Calculated properties

CrAlC (R-3m) | vdW-DF-cx | volume per atom: 10.4 Å3/atom
monoclinic GaAlO3, -1.5% uniaxial strain along [010] | MACE-MPA-0+D3(BJ) (machine-learned potential) | volume per atom: 10.1 Å3/atom
CaCrNbO5 (No. 15) | PBE+U | volume per atom: 13.8 Å3/atom
KLaTi2O6 (No. 38) | r2SCAN meta-GGA | volume per atom: 11.9 Å3/atom
cubic Pt3Al | MEAM (force field) | volume per atom: 14.5 Å3/atom
TiAlO3 (R3c) | DFT-LDA | volume per atom: 9.2 Å3/atom
Fe6PdPt (No. 123) | PET-OMat-S (machine-learned potential) | volume per atom: 13.0 Å3/atom
LiOsCa2O6 (No. 225) | DFT (PBE) | volume per atom: 11.6 Å3/atom
KLaHf2O6 (No. 38) | DFT (PBEsol) | volume per atom: 13.8 Å3/atom
HfZr2CN2 (No. 12) | DFT (PBEsol) | volume per atom: 12.0 Å3/atom
SrCaNi2O4 (Pmmm) | PBE+U | volume per atom: 13.1 Å3/atom
Ba3CaP2O (No. 123) | DFT (PBE) | volume per atom: 34.4 Å3/atom
Na4BaN2 (No. 141) | PW91 | volume per atom: 22.4 Å3/atom
TaW3Si8 (No. 139) | DFT (PBE) | volume per atom: 13.9 Å3/atom
WZ InP | GFN1-xTB (tight binding) | volume per atom: 26.7 Å3/atom; vs observed: InP (F-43m): volume 25.41 Å³/atom (diffraction)
ordered LaNiGa1.5Al0.5 (No. 38), +1.5% biaxial strain in the (010) plane | r²SCAN+rVV10 | volume per atom: 20.2 Å3/atom
Ce2NAs (P3m1) | DFT (PBEsol) | volume per atom: 25.0 Å3/atom
PtIn2 (No. 140) | r2SCAN meta-GGA | volume per atom: 20.5 Å3/atom; vs observed: PtIn2 (Fm-3m): volume 21.37 Å³/atom (diffraction)
Ti2NbN3 (No. 12), C2/m order with 50% unlike pairs | DFT (PBE) | volume per atom: 10.0 Å3/atom
low quartz (SiO2) | non-SCC DFTB (tight binding) | volume per atom: 12.3 Å3/atom; vs observed: volume 12.56 Å³/atom (diffraction)
WMoSSe3 (P3m1) | PBE+D3(BJ) | volume per atom: 19.2 Å3/atom
PbCdSe2 (No. 160) | DFT-LDA | volume per atom: 28.5 Å3/atom
cubic YOF (F-43m) | SevenNet-l3i5 (machine-learned potential) | volume per atom: 13.4 Å3/atom; vs observed: YOF (R-3m): volume 13.10 Å³/atom (diffraction)
ordered PbS0.4Se0.6 (No. 12) | MACE-MPA-0 (machine-learned potential) | volume per atom: 29.0 Å3/atom